Calculated properties

| crystal | space group | system | experiment | functional | remark | result |
|---|---|---|---|---|---|---|
| φ-AgIn₂ | - | uniaxially strained by -0.75% along [001] | unstrained AgIn2 (C16, I4/mcm): band gap = 0 eV (a metal, no gap) | HSE06 | - | calculated band gap 0.0 eV |
| YGaN₂ | C2/m | - | - | SevenNet-l3i5+D3(BJ) (machine-learned potential) | - | formation energy per atom -1.0 eV atom⁻¹ |
| Mg₂Co₂Pb | P4/mbm | - | - | SevenNet-l3i5 (machine-learned potential) | doubtful: it relaxed to a cell whose proportions differ from the given one's by over 8% | bulk modulus 68 GPa |
| NaBrF₂ | R-3m | -1.2% biaxial strain parallel to (0001) | - | r2SCAN | - | atomic volume 18 Å^3/atom |
| Mg₃Gd₂Co₂ | C2/m | - | - | PBEsol | - | near-Fermi-level density of states (DOS, window half-width ≈ 0.2 eV) 0.765 states/eV per atom; spin polarization around the Fermi energy 1.99 %; largest local magnetic moment (spin contribution) 6.887 μB |
| BaSrPCl | R3m | - | - | PET-MAD-S 1.6 (machine-learned potential) | - | VRH shear modulus G 18.11 GPa; polycrystalline Young's modulus (Hill) 44.67 GPa; second-order elastic constant C11 58.11 GPa; second-order elastic constant C12 16.60 GPa; second-order elastic constant C13 16.13 GPa; second-order elastic constant C33 40.64 GPa |
| CdV₂O₆ (cadmium metavanadate) | Amm2 | - | - | PBEsol | - | VRH shear modulus G 10.05 GPa; polycrystalline Young's modulus (Hill) 28.56 GPa; Poisson's ratio from the Hill-averaged bulk and shear moduli 0.421; isotropic aggregate V_P 4.675 km s⁻¹; transverse sound velocity v_t of the polycrystalline aggregate 1.731 km s⁻¹ |
| NO₂ (nitrogen dioxide) | P-1 | 6 GPa | NO2 (P21/c) at ambient pressure: volume = 13.54 Å³/atom (228 K, diffraction) | HSE06+D3 | - | atomic volume 10 Å^3/atom |
| MgCrMn₂B₄ | Pmmm | - | - | PBEsol | - | near-Fermi-level density of states (DOS, window half-width ≈ 0.2 eV) 0.449 states/eV per atom; VRH shear modulus G 152.1 GPa; polycrystalline Young's modulus (Hill) 362.9 GPa; Poisson's ratio from the Hill-averaged bulk and shear moduli 0.194; isotropic aggregate V_P 8.638 km s⁻¹; transverse sound velocity v_t of the polycrystalline aggregate 5.325 km s⁻¹ |
| IrCuAl₂ | Cmme | - | - | r2SCAN+SOC | - | atomic volume 13 Å^3/atom |
| CsInBiH | P3m1 | +2% biaxial strain parallel to (0001) | - | r2SCAN+rVV10 | - | strong-absorption onset (α = 10 μm⁻¹) 1.441 eV; 589 nm reflectivity 32.54 %; real part of the complex refractive index at 589 nm 3.395; extinction coefficient k at 589 nm 0.903; real part of the complex refractive index at 193 nm 0.881; extinction coefficient k at 193 nm 1.719 |
| Mg₃Sn₄GeO₈ | Pm | - | - | LDA | doubtful | hole effective mass (harmonic mean over directions) 1.424 m₀ |
| Y3ZnGa2 | I4/mmm | - | - | PBEsol | - | calculated band gap 0.0 eV |
| AlB2-type BaGa₂ | - | - | a = 4.432, c = 5.082 Å (Guinier powder XRD) | PBEsol | - | D_calc 5.517 g/cm3; avg. NN distance r_NN 2.871 Å; a 4.373 Å; c lattice constant 5.029 Å; average distance from the Ba site to its 12 nearest neighbors 3.563 Å |
| Ag2SiO3 | P212121 | - | - | HSE06 | - | calculated band gap 2.0 eV |
| CsK₂I₃ | P-3m1 | - | - | HSE06 | - | D_calc 3.279 g/cm3; avg. NN distance r_NN 3.645 Å; a 5.198 Å; c lattice constant 12.81 Å; average distance from the I site to its 6 nearest neighbors 3.686 Å |
| Mn₂CuPdNi₂ | P4/mmm | 4 GPa | - | PBEsol+DMFT | - | calculated band gap 0.0 eV |
| Rh2Ni7 | Fmmm | - | - | SevenNet-l3i5 (machine-learned potential) | - | formation energy per atom 0.0 eV atom⁻¹ |
| W3MoS8 | Imm2 | -2% biaxial strain in the (010) plane | Mo0.25W0.75S2 (alloy, P63/mmc): band gap = 2.27 eV (1 layer, 300 K, scanning tunnelling spectroscopy) | rev-vdW-DF2 | - | calculated minimum direct energy gap 1.403 eV |
| NaFeP | P4/nmm | 4.5 GPa | - | vdW-DF-cx | - | near-Fermi-level density of states (DOS, window half-width ≈ 0.2 eV) 0.442 states/eV per atom |
| Ta₂RuSi₂ | P4/mbm | - | - | PET-OMat-S (machine-learned potential) | - | formation energy per atom -0.6 eV atom⁻¹ |
| MgTi₂C | R-3m | - | - | AM05 | - | near-Fermi-level density of states (DOS, window half-width ≈ 0.2 eV) 0.552 states/eV per atom; average Fermi velocity 2.568 10⁵ m/s |
| RbMnGeO₄ | Pna2₁ | - | - | PBE+U | - | a 8.744 Å; unit cell dimension b 9.737 Å; c lattice constant 5.400 Å |
| beta-tungsten monoboride | Cmcm | +1.6% [010] uniaxial strain, lateral dimensions fixed | unstrained WB (Cmcm): band gap = 0 eV (a metal, no gap) | LAK | - | calculated band gap 0.0 eV |
| LiAlO₂ (lithium aluminate) | P6₃/mmc | 12 GPa | LiAlO2 (γ, P41212) at ambient pressure: density = 2.55 g/cm³ | HSE06 | - | a 2.790 Å; c lattice constant 10.70 Å; D_calc 3.036 g/cm3; avg. NN distance r_NN 1.745 Å; shortest O–neighbor distance in the first coordination shell 1.699 Å; distance from oxygen to the furthest atom in its first coordination sphere 1.883 Å |
| Ti2Ag | I4/mmm | +0.75% uniaxial strain along [100] | - | WC | - | atomic volume 17 Å^3/atom |
| ordered Si₀.₅Ge₀.₅ | P-4m2 | +1.5% biaxial strain parallel to (100) | - | Tersoff (force field) | - | strain energy per atom 5.461 meV/atom; direction-averaged in-plane stress σ_ip (positive for tension) 2.679 GPa |
| MgMoO₄ (magnesium molybdate) | I4₁/a | - | MgMoO4 (C2/m): formation enthalpy = -329.9 kcal/mol (298 K) | PBEsol | - | formation energy per atom -2.3 eV atom⁻¹ |
| Ba4SiCl4 | C2/m | - | - | PET-MAD-S 1.6 (machine-learned potential) | without LO-TO splitting | highest-frequency Γ mode without LO–TO splitting 244 cm^-1 |
| Ag₂CuAlSe₄ | I-4 | - | - | PET-MAD-S 1.6 (machine-learned potential) | - | VRH shear modulus G 7.80 GPa; polycrystalline Young's modulus (Hill) 22.37 GPa; second-order elastic constant C11 62.65 GPa; second-order elastic constant C12 56.34 GPa; second-order elastic constant C13 52.02 GPa; second-order elastic constant C33 65.42 GPa |
| V₂CrRuN₄ | P3m1 | uniaxially strained by -2.4% along [1-100] | - | r2SCAN | - | near-Fermi-level density of states (DOS, window half-width ≈ 0.2 eV) 0.579 states/eV per atom; strain energy per atom 7.993 meV/atom; uniaxial stress (tension positive) -12.19 GPa |
| ordered Hf₀.₂₅Zr₀.₅Ti₀.₂₅O₂ | C222 | +1.5% biaxial strain parallel to (010) | - | LDA | - | calculated band gap 2.8 eV |